Y₂MgVO₆ (P2₁/c) by r²SCAN+U → mean atomic volume 11.1 Å3/atom
C₅H₁₀N₂S₅ (P-1) by r²SCAN+rVV10 → mean atomic volume 11.8 Å3/atom [lab value: volume = 12.41 Å³/atom (293 K, diffraction)]
Mn₃Fe (P4/mmm) by r2SCAN → mean atomic volume 13.7 Å3/atom
LaRu₂P (Cmcm) by r2SCAN → mean atomic volume 18.2 Å3/atom
CaGa₈ (I4/mmm) by r2SCAN → mean atomic volume 19.1 Å3/atom
Ca3PuS4 (P4/mmm) by r2SCAN → mean atomic volume 23.1 Å3/atom
RbAcZnTe3 (P21/m) by r²SCAN+rVV10 → mean atomic volume 39.6 Å3/atom
Rb₂HgZn₂Se₄ (C2/m) by r²SCAN+rVV10 → mean atomic volume 27.2 Å3/atom
Sr₃B₂S₆ (C2/m) by r2SCAN → mean atomic volume 24.0 Å3/atom [lab value: Sr3B2S6 (C2/c): volume = 23.05 Å³/atom (diffraction)]
RbTlGa2Br8 (R-3) by r²SCAN+rVV10 → mean atomic volume 34.1 Å3/atom
SrCuScTeSe₂ (Cmcm) by r²SCAN+rVV10 → mean atomic volume 24.7 Å3/atom
CsLaZn₂Cl₈ (R-3) by r²SCAN+rVV10 → mean atomic volume 28.1 Å3/atom
Sr₅As₂ (C2/c) by r²SCAN+rVV10 → mean atomic volume 36.5 Å3/atom
MgPaPuO6 (P-31c) by r²SCAN+U → mean atomic volume 13.4 Å3/atom
Co₃CdN (Pm-3m) by r2SCAN → mean atomic volume 11.2 Å3/atom [lab value: volume = 11.34 Å³/atom (diffraction)]
Sc₂Co (I4/mcm) by r2SCAN → mean atomic volume 18.7 Å3/atom [lab value: volume = 19.04 Å³/atom (diffraction)]
NdYNBr3 (C2/m) by r²SCAN+rVV10 → mean atomic volume 26.7 Å3/atom
Ti₃Pt₂Zn (Pmma) by r2SCAN → mean atomic volume 15.4 Å3/atom
MnNi3Pt12 (P4/mmm) by r2SCAN → mean atomic volume 14.5 Å3/atom
PrGdCl3 (C2/m) by r²SCAN+rVV10 → mean atomic volume 27.8 Å3/atom
Rb4Y3ScS8 (R-3m) by r²SCAN+rVV10 → mean atomic volume 26.2 Å3/atom
Co₅Si (Pmmn) by r2SCAN → mean atomic volume 10.8 Å3/atom
Sc2Ir5ZnB2 (P4/mbm) by r2SCAN → mean atomic volume 13.3 Å3/atom
La₂Ni₄Ge₃As (P4mm) by r2SCAN → mean atomic volume 17.3 Å3/atom